vdW-DF-C09 gives the (100) face of Co2PdSi2 (P4/mbm, tetragonal) (13.2 Å film) a calculated band gap Eg of 0.00 eV.

HSE06 predicts that KYTe4 (P4/nbm, tetragonal) has a calculated band gap Eg of 0.69 eV.

r2SCAN gives a (10-10) film of ScRuIn (about 11 Å thick (on the ordered crystal's own axes), with Ge for the outermost In) a calculated band gap Eg of 0.00 eV.

PBEsol gives the (100) face of BaMgAu2Zn (I-4m2, tetragonal) (8.7 Å film) a calculated band gap Eg of 0.00 eV.

HSE06@PBE gives an isolated sheet of AgP2BiSe6 (R-3, rhombohedral) (1 layer) a calculated band gap Eg of 2.43 eV. In experiments on bulk AgP2BiSe6 (R-3), the band gap is 1.4 eV (powder, 295 K, diffuse reflectance).

optB86b-vdW gives CuIrS2 (R-3m, rhombohedral) a calculated band gap Eg of 0.87 eV.

mTASK gives the (010) face of AuAlS2 (P2/c, monoclinic) (7.1 Å film) a calculated band gap Eg of 2.45 eV.

HSE06 predicts that MnNi3Ga2 (P-3m1, trigonal) has a calculated band gap Eg of 0.00 eV.

OFR2 predicts that the (101) face of IrRh2Al3 (P4/mmm, tetragonal) (11.3 Å film) has a calculated band gap Eg of 0.00 eV.

HSE06 predicts that the (001) surface of BaY3Ru (Pmma) (6.6 Å film) has a calculated band gap Eg of 0.00 eV.

rSCAN predicts that the (11-20) face of Mg2Pb3S3Se2 (R-3m, rhombohedral) (4.0 Å film) has a calculated band gap Eg of 2.71 eV.

HSE06 gives the (110) surface of BaAg2SiSe2Te2 (Fmm2) (14.5 Å film) a calculated band gap Eg of 1.93 eV.

TASK gives SrLa2ZrO6 (R3, rhombohedral) a calculated band gap Eg of 5.68 eV.

PBEsol predicts that the (100) face of Eu2CN2Cl2 (C2/m, monoclinic) (14.2 Å film) has a calculated band gap Eg of 0.17 eV.

HSEsol predicts that the (11-20) face of Ru2Co (P-6m2, hexagonal) (4.0 Å film) has a calculated band gap Eg of 0.00 eV.

HSEsol predicts that the (101) surface of Au2Sn (I4/mmm) (17.0 Å film) has a calculated band gap Eg of 0.00 eV.

r2SCAN gives the (010) surface of YRh2Bi2 (Pmmn) (9.5 Å film) a calculated band gap Eg of 0.00 eV.

HSE06 predicts that a (100)-oriented film of CsCdAs (about 9 Å thick (on the ordered crystal's own axes), with Sb for the outermost As) has a calculated band gap Eg of 0.86 eV.

HSE06 predicts that the (11-20) face of Hf2InN (R3m, rhombohedral) (9.6 Å film) has a calculated band gap Eg of 0.00 eV.

HISS+SOC predicts that ScZrTaO6 (P42nm) has a calculated band gap Eg of 5.76 eV.

HSE06 predicts that YPtP (P-6m2, hexagonal) has a calculated band gap Eg of 0.00 eV.

r2SCAN predicts that the (11-20) face of Zr2VC (P63/mmc, hexagonal) (6.4 Å film) (remark: doubtful) has a calculated band gap Eg of 0.00 eV.

HSE12s gives AuBe5-type HfNi5 a calculated band gap Eg of 0.00 eV.

r²SCAN+D3(BJ) predicts that Zr2SnS2Se4 (Cm, monoclinic) has a calculated band gap Eg of 0.60 eV.